First-principles data

With PET-OMAD-S (machine-learned potential), we obtain for the orthorhombic ordered PdGe₀.₅Si₀.₅(010) surface in Pmc2₁ (18.8 Å thick) a surface formation energy of 1.65 J m⁻². With LDA, we obtain for a substitutional Cl impurity at the O site (ClO) (site 3 of 3) in orthorhombic ditantalum pentoxide (Ta₂O₅) in Cmmm (+1.5% biaxial strain in the (001) plane, 1/20 doping) (remark: doubtful) a net μ_spin per cell of 0.007 μB and a maximum local spin moment of 0.001 μB. Calculations on the orthorhombic BaIO₂Sc(100) surface in Cmcm (9.1 Å thick) with HSEsol yield a computed band-gap energy of 1.49 eV. Calculations on a neutral Ba vacancy in Ba2Mg in I4/mcm (24-atom cell, Ba-rich) with RPBE (remark: doubtful: it includes the strain energy of another functional's geometry) yield an E_form of 1.66 eV. Calculations on orthorhombic ordered Sn₀.₅Ge₀.₅Se in Pmc2₁ with HSEsol yield a computed band-gap energy of 1.07 eV. With HSE06@PBE, we obtain for a neutral O vacancy (next to 2 Hf and 1 Sn) in HfSnO4 in Cmmm (under -0.75% of biaxial strain in the (001) plane ({001} on the underlying tetragonal axes), 24-atom cell) a computed largest gap near EF of 3.467 eV and a computed occupied-unoccupied gap of 3.467 eV. With PBE+D3(BJ), we obtain for a 2D sheet of hexagonal niobium(IV) sulfide (NbS₂) in P6₃/mmc (2 ML) an E_vac − EF of 6.08 eV. With GGA-PBE, we obtain for the (010) surface of PtPdGeSi in Pmc21 (12.3 Å film) a mean density of states in a window of roughly ±0.2 eV centred on EF of 0.464 states/eV per atom. Calculations on a (001)-oriented surface of clausthalite (lead monoselenide) (6.2 Å thick) with r²SCAN yield an IP of 4.59 eV. With GGA-PBEsol, we obtain for the (010) surface of Hf2ZrWC4 in C2/m (8.0 Å film) an E_vac − EF of 3.50 eV. Calculations on a substitutional Ag impurity at the Ir site (AgIr) in monoclinic IrPtSi₂ in P2₁/m (substitution level 1/8) with GGA-PBE (remark: doubtful: it includes the strain energy of another functional's geometry) yield a substitutional energy of 2.42 eV. With PET-MAD-S 1.6 (machine-learned potential), we obtain for a substitutional As impurity at the Sb site (AsSb) (next to 4 Ga) in orthorhombic Al₃Ga₃P₄Sb₂ in Pmm2 (substitution level 1/4) a substitutional energy of -0.57 eV. Calculations on monoclinic GeSi₅W₃ in Cm with PET-MAD-S 1.6 (machine-learned potential) (remark: without LO-TO splitting) yield a highest optical phonon frequency at Γ of 430 cm⁻¹. With GGA-PBEsol, we obtain for the (100) surface of MgZn3S4 in Pmn21 (9.6 Å film) an average nearest-neighbor distance ⟨dNN⟩ of 2.296 Å, a film thickness (nucleus to nucleus) of 8.195 Å and a minimum interatomic distance of 2.233 Å. Calculations on the (110) surface of zinc-blende BP in F-43m (20.9 Å film) with GGA-PBEsol yield an IP of 5.49 eV. Calculations on rhombohedral ordered Si₀.₅Ge₀.₂Sn₀.₃ in R3m with MACE-MPA-0 (machine-learned potential) yield a Voigt–Reuss–Hill shear modulus of 26.76 GPa, a Young's modulus (Voigt–Reuss–Hill average) of 71.07 GPa, an elastic stiffness coefficient c11 of 107.1 GPa, an elastic stiffness coefficient c12 of 51.41 GPa, an elastic stiffness coefficient c13 of 46.05 GPa and an elastic stiffness coefficient c33 of 118.7 GPa. With PET-OMat-S+D3(BJ) (machine-learned potential), we obtain for a neutral W self-interstitial (Wᵢ) in hexagonal tungsten(IV) selenide (WSe₂) in P6₃/mmc (-3% biaxial (0001) strain, 24-atom supercell, Se-rich conditions) an E_form of 5.93 eV. With LDA, we obtain for a (100) film of Ga2Al2P3Cl3 (about 10 Å thick (on the ordered crystal's own axes), with As for the outermost P) an IP of 5.47 eV. Calculations on alpha-quartz germanium(IV) oxide in P3₂21 with rSCAN (remark: doubtful) yield a hole effective mass mh* harmonically averaged over directions of 4.896 mₑ. With GGA-PBEsol, we obtain for tetragonal NbO₄Sn in P4̄m2 a mean density of states in a window of roughly ±0.4 eV centred on EF of 0.317 states/eV per atom. Calculations on tetragonal ordered Sn₀.₅Ge₀.₅Sb in I4̄2d with GGA-PBEsol yield a lattice parameter a of 8.126 Å, a lattice parameter c of 6.184 Å, a ρ of 7.073 g/cm³, an average nearest-neighbor distance ⟨dNN⟩ of 2.935 Å and a minimum interatomic distance of 2.893 Å. Calculations on rhombohedral C₂VZr in R3̄m with LDA yield a computed band-gap energy of 0.00 eV. With GGA-PBE, we obtain for the (001) surface of RuFe2 in Fmmm (6.2 Å film) a net magnetic moment μ of 2.08 μB per atom. With PBE+D3(BJ), we obtain for the (0001) surface of Li3Bi in P63/mmc (17.0 Å film) an E_vac − E_CBM of 2.10 eV. With HSE06@PBE, we obtain for a 2D sheet of rhombohedral Bi₂SSeTe in R3m (2 ML) (remark: doubtful) an IP of 5.95 eV. With GGA-PBEsol, we obtain for rhombohedral AlInS₃ in R3c a bulk modulus B of 88 GPa. Calculations on the (10-10) surface of wurtzite AlN in P63mc (10.8 Å film) with SevenNet-0 (machine-learned potential) yield a surface formation energy of 2.08 J m⁻². With GGA-PBE, we obtain for monoclinic ordered Sn₀.₅Si₂.₅C in Cm a lattice parameter a of 12.12 Å, a lattice constant b of 3.570 Å, a lattice parameter c of 6.233 Å, a ρ of 3.538 g/cm³, an average nearest-neighbor distance ⟨dNN⟩ of 2.053 Å and a β angle of the conventional unit cell of 99.71 °. With PW91, we obtain for monoclinic Al₆As₂PSb₃ in Cm (remark: doubtful: it includes the strain energy of another functional's geometry) an alloy formation enthalpy from the R3m parent compounds Al₂AsSb and Al₂PSb of -0.527 meV/atom. With MACE-MPA-0 (machine-learned potential), we obtain for WC-type TaC in P-6m2 an atomic volume of 11.6 Å^3/atom. As measured, TaC (Fm-3m) has a volume of 11.04 Å³/atom (diffraction). With LDA, we obtain for the orthorhombic ordered Si₀.₅Sn₀.₅(100) surface in Imm2 (slab thickness 8.4 Å, H-passivated) (remark: doubtful: it includes the strain energy of another functional's geometry) an excess energy per unit surface area vs. the bulk and free H₂ molecules of 0.057 J m⁻². With GGA-PBEsol, we obtain for the WC-type vanadium(III) nitride(112̄0) surface (5.4 Å thick) an E_vac − EF of 4.14 eV. In the lab, VN (Fm-3m) shows a work function of 3.56 eV.